Formula  Symmetry  observed  Method  Volume [Å³/atom]
triclinic C₇H₉NO₂S  P1  volume = 10.14 Å³/atom (295 K, diffraction)  r2SCAN+rVV10  9.4
triclinic K₂Cd(SeO₄)₂·2H₂O  P1̄  volume = 13.14 Å³/atom (diffraction)  r²SCAN  13.1
C26H28CoN2O10  P-1  -  r2SCAN+rVV10  8.6
La3Rh2CuIn3  P-62m  -  r²SCAN  23.1
orthorhombic La₈AgAl₂  Immm  -  r²SCAN  31.3
Ir3Te4S2  C2/m  -  r²SCAN  21.6
SrSnSe2  Pmn21  -  r2SCAN+rVV10  29.1
hexagonal Re₆CoPd  P6̄m2  -  r²SCAN  14.0
monoclinic RbCuCoBr₅  C2/c  -  r2SCAN+U+rVV10  29.7
orthorhombic Ba₃Ga₂Al₃  Cmcm  -  r²SCAN  30.0
SrRh3  R-3m  -  r²SCAN  18.3
V2Mn3CoSi2  R3m  -  r²SCAN  11.0